Computed values

rock-salt YN in Fm-3m, on the r2SCAN structure by B3LYP → calculated minimum direct energy gap 2.02 eV [expt.: smallest direct gap = 1.45 eV (powder, optical absorption edge)]
chalcopyrite cadmium germanium diarsenide in I-42d by BEEF-vdW → calculated band gap 0.00 eV [expt.: band gap = 0.53 eV]
layered perovskite Sr2RuO4 in I4/mmm by DFT-LDA → mean atomic volume 12.9 Å^3/atom [expt.: volume = 13.64 Å³/atom (diffraction)]
Cd4As2I3 in Pa-3 by vdW-DF2 → calculated minimum direct energy gap 0.69 eV
Cu3Au-type PtCu3 by r2SCAN meta-GGA → mean atomic volume 12.5 Å^3/atom
beta-pyrochlore CsOs2O6 by HSE06 hybrid DFT → formation energy -1.11 eV/atom
wurtzite beryllia by BLYP → compression modulus 204 GPa [expt.: bulk modulus = 240 GPa]
C in Fd-3m by revPBE (remark: of the electrons alone, at long wavelengths) → index of refraction (n) 2.43, birefringence 0.000 [expt.: refractive index = 2.42 (diamond, visible light); C (graphite, P63/mmc): size of the birefringence = 0.5 (single crystal)]
tarapacaite (potassium chromate(VI)) by LAK → calculated minimum direct energy gap 3.36 eV
rhombohedral lanthanum aluminum oxide in R-3c by RPBE → calculated band gap 4.10 eV [expt.: band gap = 5.6 eV (single crystal, optical measurement)]
gillespite I (BaFeSi4O10) by r2SCAN meta-GGA (remark: in its own antiferromagnetic order) → net magnetic moment μ 0.00 μB per atom
Cs3Cu2I5 in Pnma, at the r2SCAN+rVV10 geometry by B3LYP → calculated band gap 4.20 eV [expt.: band gap = 3.8 eV (single crystal)]
Cs5P5Se12 in P-4 by r2SCAN0 → lattice parameter a 14.160 Å, cell parameter along the c axis 7.615 Å [expt.: a = 13.968, c = 7.546 Å (292 K, diffraction)]
cubic calcium zirconium oxide by MS2 → lattice parameter a 4.111 Å [expt.: a = 4.02 Å (diffraction)]
double perovskite strontium aluminum niobate by PBE+D3 (remark: of the electrons alone, at long wavelengths) → index of refraction (n) 2.14, birefringence 0.000
Nb (niobium metal) in Im-3m by vdW-DF3-opt2 → lattice parameter a 3.288 Å [expt.: a = 3.3 Å (293 K, X-ray diffraction)]